- MgCu$_4$Al in F$\bar{4}$3m, same cell size and shape as MgCu$_4$In: hybrid DFT (HSE06) (remark: without LO-TO splitting) highest Γ-point phonon frequency 288 cm-1
- KLi6AsO6 in R-3m: DFT-PBEsol (remark: without LO-TO splitting) highest Γ-point phonon frequency 633 cm-1
- HfAgZnIn in P4mm: DFT (r2SCAN) (remark: without LO-TO splitting) highest Γ-point phonon frequency 178 cm-1
- Pb6GeSn5 in P3m1: PET-MAD-S 1.6 (machine-learned potential) (remark: without LO-TO splitting) highest Γ-point phonon frequency 189 cm-1
- ordered In$_{0.25}$Al$_{0.75}$N in Pmm2: r2SCAN+D3(BJ)-ATM (remark: without LO-TO splitting) highest Γ-point phonon frequency 761 cm-1
- InGa$_3$N$_3$As in Cm: PET-OMAD-S (machine-learned potential) (remark: without LO-TO splitting) highest Γ-point phonon frequency 598 cm-1
- AgSn$_2$Te$_3$ in Immm, uniaxial ε_[010] = +3%, ε$_⊥$ = 0: hybrid DFT (HSE06) (remark: without LO-TO splitting) highest Γ-point phonon frequency 116 cm-1
- WNiCu$_2$ in P4mm: DFT (r2SCAN) (remark: without LO-TO splitting) highest Γ-point phonon frequency 266 cm-1
- Bi2Se2IBr in Pm, +2.4% uniaxial strain along [001], other dimensions held: rVV10 (remark: without LO-TO splitting) highest Γ-point phonon frequency 163 cm-1
- HfZr$_2$S$_2$Se$_4$ in P3m1, -1.5% (0001) biaxial strain: r2SCAN+D3(BJ) (remark: without LO-TO splitting) highest Γ-point phonon frequency 334 cm-1
- YCuMnGe$_2$ in I$\bar{4}$m2, uniaxial ε_[110] = +1.5%, ε$_⊥$ = 0: DFT-PBEsol (remark: without LO-TO splitting) highest Γ-point phonon frequency 266 cm-1
- Sr$_2$SnPbSi in Pm: hybrid DFT (HSE06) (remark: without LO-TO splitting) highest Γ-point phonon frequency 287 cm-1
- LaZn$_3$Si in I4mm: DFT-PBEsol (remark: without LO-TO splitting) highest Γ-point phonon frequency 313 cm-1
- AgGa in P$\bar{6}$m2: DFT-PBEsol (remark: without LO-TO splitting) highest Γ-point phonon frequency 184 cm-1
- MnPd2In in Fm-3m, +1.5% biaxial strain in the (001) plane, other dimensions held: hybrid DFT (HSE06) (remark: without LO-TO splitting) highest Γ-point phonon frequency 171 cm-1
- Y$_2$SbO$_2$ in I4/mmm, same cell size and shape as Y$_2$BiO$_2$: DFT (r2SCAN) (remark: without LO-TO splitting) highest Γ-point phonon frequency 533 cm-1
- Ca$_3$AuAl$_3$Ge$_2$ in P$\bar{6}$2m: PET-OMat-S (machine-learned potential) (remark: without LO-TO splitting) highest Γ-point phonon frequency 298 cm-1
- CaY$_4$Se$_7$ in Cm: PET-OMat-S (machine-learned potential) (remark: without LO-TO splitting) highest Γ-point phonon frequency 225 cm-1
- PbFe2S4 in I4/m: SevenNet-l3i5 (machine-learned potential) (remark: doubtful: it relaxed to a cell whose proportions differ from the given one's by over 8%; without LO-TO splitting) highest Γ-point phonon frequency 484 cm-1
- BeHg$_2$Zn$_2$Se$_5$ in I$\bar{4}$m2, uniaxial ε_[100] = +2.4%, ε$_⊥$ = 0: PET-OMAD-S+D3(BJ) (machine-learned potential) (remark: without LO-TO splitting) highest Γ-point phonon frequency 474 cm-1
- 2H-carborundum in P6$_3$mc, +1.5% (11$\bar{2}$0) biaxial strain: DFT-PBEsol (remark: without LO-TO splitting) highest Γ-point phonon frequency 796 cm-1 [lab value: unstrained SiC (3-layer polytype, F-43m): highest zone-centre phonon 795 cm⁻¹ (Raman)]
- infinite-layer CaCuO$_2$, -2% strain applied along the [100] axis: DFT (r2SCAN) (remark: without LO-TO splitting) highest Γ-point phonon frequency 669 cm-1 [lab value: CaCuO2 (infinite-layer, P4/mmm): highest zone-centre phonon 573 cm⁻¹ (film, 300 K, infrared reflectivity)]
- CoMoN$_2$ in P6$_3$/mmc, same cell size and shape as CdMoN$_2$: DFT (r2SCAN) (remark: without LO-TO splitting) highest Γ-point phonon frequency 558 cm-1
- Sr$_2$Pd$_3$In in R$\bar{3}$m, same cell size and shape as Ca$_2$Pd$_3$In: MACE-MPA-0 (machine-learned potential) (remark: without LO-TO splitting) highest Γ-point phonon frequency 223 cm-1
- Hf2Ir in I4/mcm: PET-MAD-S 1.6 (machine-learned potential) (remark: without LO-TO splitting) highest Γ-point phonon frequency 189 cm-1
- TiMoSi2C4 in P3m1, at 8 GPa: DFT (r2SCAN) (remark: without LO-TO splitting) highest Γ-point phonon frequency 814 cm-1
- ordered NbW$_{0.5}$Mo$_{0.5}$ in P4mm: PET-MAD-S 1.6 (machine-learned potential) (remark: without LO-TO splitting) highest Γ-point phonon frequency 218 cm-1
- TaAlPt$_3$ in Cmcm: SevenNet-0 (machine-learned potential) (remark: without LO-TO splitting) highest Γ-point phonon frequency 260 cm-1
- Ti$_2$TaMo$_3$ in Cmmm, uniaxial ε_[100] = +2%, ε$_⊥$ = 0: EAM (force field) (remark: without LO-TO splitting) highest Γ-point phonon frequency 265 cm-1
- Co2SbAsS2 in P21, +1% uniaxial strain along [001]: DFT (r2SCAN) (remark: without LO-TO splitting) highest Γ-point phonon frequency 390 cm-1
- open-framework elemental silicon (Si24), -1.6% strain applied along the [010] axis: BEEF-vdW (remark: without LO-TO splitting) highest Γ-point phonon frequency 536 cm-1 [lab value: unstrained Si (Fd-3m): highest zone-centre phonon 520 cm⁻¹ (Raman scattering)]
- Al$_5$N$_2$PAs$_2$ in Cm: DFT (r2SCAN) (remark: without LO-TO splitting) highest Γ-point phonon frequency 645 cm-1